Computed values

In the lab, Pt (Fm-3m) shows a bulk modulus of 278.3 GPa (300 K).
Q: What does DFT (PBE) give for Pt in Fm-3m?
A: The bulk modulus is 243 GPa.

Task: estimate the DFT (PBE) result for A15 SnV$_3$ in Pm$\bar{3}$n.
Answer: density of states within about 0.2 eV of the Fermi level 1.477 states/eV per atom

Task: estimate the DFT (PBEsol) result for YNbO$_4$ (yttrium orthoniobate) in Cmmm (at 5 GPa).
Answer: electron effective mass 0.81 electron masses

Task: estimate the DFT (PBEsol) result for Al$_4$As$_5$Ga$_3$P$_2$ in Cm.
Answer: lattice constant a 17.29 Å, lattice constant b 3.968 Å, lattice constant c 9.714 Å, density 4.051 g/cm³, mean distance to the nearest neighbour 2.411 Å and β of the conventional cell 112.0 °

Q: What does DFT (PBE) give for Cu$_2$NiZn in P4/mmm (uniaxially strained by +1.5% along [001])?
A: The mean transverse strain is -0.533 %.

Q: What does DFT (PBE) give for TiMo in P4/mmm (on the lattice of TiAl)?
A: The density of states within about 0.2 eV of the Fermi level is 1.571 states/eV per atom, the mean Fermi velocity is 3.708 10⁵ m/s, the Drude plasma energy (mean over directions) is 6.684 eV, the Drude plasma energy (in the basal plane) is 6.793 eV, the Drude plasma energy (along c) is 6.460 eV and the resistivity times mean free path, ρλ (mean over directions) is 5.096 10⁻¹⁶ Ω m².

Experiment gives AlP (phase not stated) a band gap of 2.5 eV (rounded value).
Task: estimate the DFT-LDA result for wurtzite AlP in P63mc.
Answer: computed band gap 1.85 eV

Experimentally, TiO2 (P42/mnm) has a volume of 10.41 Å³/atom (diffraction).
Task: estimate the DFT (PBEsol) result for TiO$_2$ (titanium(IV) oxide) in P4$_2$/nmc.
Answer: volume 9.7 Å³ per atom

Q: What does LAK give for AuCuO$_2$ in R$\bar{3}$m (remark: doubtful: it includes the strain energy of another functional's geometry)?
A: The formation energy is -0.21 eV per atom.

Task: estimate the GFN1-xTB (tight binding) result for N$_8$Si$_5$Zr in I$\bar{4}$.
Answer: computed smallest direct gap 1.895 eV

Task: estimate the DFT (PBE) result for CuPt-ordered AsIn$_2$P in R3m.
Answer: lowest optical phonon at the zone centre (negative if imaginary) 47.54 cm⁻¹

Task: estimate the DFT (PBE) result for Hf$_2$N$_3$Nb in Immm.
Answer: density of states within about 0.2 eV of the Fermi level 0.314 states/eV per atom

Task: estimate the DFT (PBE) result for Sr2SnTiO6 in P4/mmm.
Answer: volume 13.2 Å³ per atom

Q: What does DFT (PBEsol) give for L11 CuPt in R-3m (remark: doubtful)?
A: The density of states within about 0.2 eV of the Fermi level is 0.424 states/eV per atom.

Q: What does DFT (PBE) give for MgO$_2$Zn in P$\bar{4}$m2?
A: The lattice constant a is 3.278 Å, the lattice constant c is 4.563 Å, the density is 4.122 g/cm³, the mean distance to the nearest neighbour is 1.992 Å, the shortest distance from Zn to its first shell of neighbours is 2.007 Å and the longest distance from Zn to its first shell of neighbours is 2.007 Å.

Q: What does DFT (PBEsol) give for AlLaLuO$_6$Sc in R3?
A: The volume is 12.6 Å³ per atom.

Task: estimate the rSCAN result for CSi$_6$Sn in P$\bar{4}$2m (uniaxially strained by +0.75% along [001]).
Answer: volume 18.7 Å³ per atom

Q: What does DFT (PBE) give for BrCo$_2$P in P$\bar{6}$m2 (ε$_{biax}$ = -0.5% in the (0001) plane) (remark: doubtful)?
A: The density of states within about 0.2 eV of the Fermi level is 0.480 states/eV per atom.

Task: estimate the mBJ result for HfO$_7$Sr$_3$Ti in I4mm (+2.4% biaxial strain parallel to (001), zero out-of-plane strain).
Answer: computed smallest direct gap 3.111 eV

Task: estimate the DFT (PBE) result for Fe2CuPt3Ni2 in Pmmm (remark: not the ground state; doubtful: it includes the strain energy of another functional's geometry).
Answer: formation energy -0.15 eV per atom

Q: What does DFT-LDA give for Ba$_3$O$_9$SrTa$_2$ in P$\bar{3}$m1?
A: The electron effective mass is 0.67 electron masses.

Q: What does DFT (PBEsol) give for O$_6$SnSr$_2$Zr in P4/mmm?
A: The density is 5.813 g/cm³, the mean distance to the nearest neighbour is 2.205 Å, the lattice constant a is 4.107 Å, the lattice constant c is 8.148 Å and the mean distance from the Zr site to its 6 nearest neighbours is 2.055 Å.

Task: estimate the r2SCAN meta-GGA result for Ag$_2$Mn$_2$O$_6$Te in C2/m.
Answer: magnetic moment 0.00 μB per atom

Q: What does RPBE give for C$_2$SiW in P3m1 (uniaxially strained by -1.5% along [11$\bar{2}$0])?
A: The density of states within about 0.4 eV of the Fermi level is 0.335 states/eV per atom.

As measured, PtAs2 (Pa-3) has a volume of 17.70 Å³/atom (diffraction).
Task: estimate the DFT (PBEsol) result for pyrite-type platinum diarsenide.
Answer: volume 17.9 Å³ per atom

Task: estimate the DFT (PBE) result for Ga$_2$STe in Ima2 (ε$_{biax}$ = +1.5% in the (001) plane).
Answer: lattice constant a 6.438 Å, lattice constant b 7.710 Å, lattice constant c 8.536 Å, density 4.689 g/cm³, mean distance to the nearest neighbour 2.636 Å and strain normal to the (001) plane -2.823 %

Q: What does DFT (PBEsol) give for Sr6Ru2ZnO12 in C2/m (+2.4% biaxial strain in the (001) plane)?
A: The volume is 13.9 Å³ per atom.

Task: estimate the r2SCAN meta-GGA result for Cl$_4$PbSr in R$\bar{3}$m.
Answer: computed smallest direct gap 4.598 eV

Q: What does DFT (PBEsol) give for KNbO3 in R-3?
A: The computed smallest direct gap is 4.045 eV.

Q: What does DFT-LDA give for In$_5$N$_6$Sc in P31m?
A: The density is 6.585 g/cm³, the mean distance to the nearest neighbour is 2.107 Å, the lattice constant a is 6.046 Å, the lattice constant c is 5.600 Å and the mean distance from the Sc site to its 4 nearest neighbours is 2.075 Å.

Task: estimate the DFT (PBEsol) result for Cd$_4$S$_2$SeTe in P$\bar{4}$m2.
Answer: volume 27.8 Å³ per atom

Task: estimate the Stillinger-Weber (force field) result for Zn2SSe in P3m1 (-1.5% biaxial strain in the (0001) plane).
Answer: volume 21.0 Å³ per atom